Simulation summary

MgGe₂TeO₆ [Fm3̄m, cubic] | HSE06@PBE | computed energy band gap: 3.55 eV
P (phosphorus) [Cmce, orthorhombic], under 2 GPa | PBE+D3(BJ) (remark: doubtful) | unit cell dimension c: 3.942 Å; vs lab value: P (orthorhombic black phosphorus (A17), Cmce): a = 3.316, b = 10.484, c = 4.379 Å (Cmce setting, X-ray diffraction, on the paper's own axes)
Al₃GaSc₂N₆ [P3m1, trigonal] | DFT (LDA) (remark: without LO-TO splitting) | top zone-centre optical mode: 779 cm⁻¹
Mo2GaC MAX phase [P63/mmc], -1.2% biaxial strain in the (0001) plane | DFT-r2SCAN | V/N: 13.1 Å^3/atom
MnNiF4 [Cmmm], -2.4% uniaxial strain along [100] | DFT-PBEsol | V/N: 11.7 Å^3/atom
Sn₂ZrGeSi₂N₈ [Pm, monoclinic], -3% uniaxial deformation along [001] | DFT (LDA) (remark: doubtful) | mh* (harmonic average over directions): 1.885 mₑ
Ru₄Ge₃C [R3, rhombohedral], +1% uniaxial deformation along [0001] | DFT-PBE | lowest Γ-point phonon frequency excluding acoustic modes (imaginary reported as negative): 116.6 cm⁻¹
orthorhombic palladium monosilicide, (010) biaxial strain, ε = +4.5% | SCAN | computed energy band gap: 0.00 eV; vs lab value: unstrained PdSi (B31, Pnma): band gap 0 eV (a metal, no gap)